At the PBEsol level, C16 Al2Cu (-0.75% [100] uniaxial strain) shows an average volume per atom of 14.5 Å3/atom. Measurements on unstrained Al2Cu (I4/mcm) find a volume of 14.96 Å³/atom (diffraction). At the WC level, the Ti-W-Mn compound TiW2Mn [P4/nmm, No. 129] ((001)-plane biaxial strain: +2.4%) shows an average volume per atom of 14.8 Å3/atom. At the PET-OMat-S (machine-learned potential) level, the Nb-W-Co compound NbW4Co5 [P4/mmm, No. 123] shows an average volume per atom of 13.6 Å3/atom. According to MN15-L, yttrium tungsten oxide (Y6WO12) [R-3, No. 148] (under an applied pressure of 12 GPa) has a strong-absorption edge at α = 10 × 10⁴ cm⁻¹ of 4.412 eV, a reflectance R at λ = 589 nm of 12.95 %, an index of refraction at 589 nm of 2.124, a k (589 nm) of 0.000, an index of refraction at 193 nm of 2.130 and a k (193 nm) of 0.421.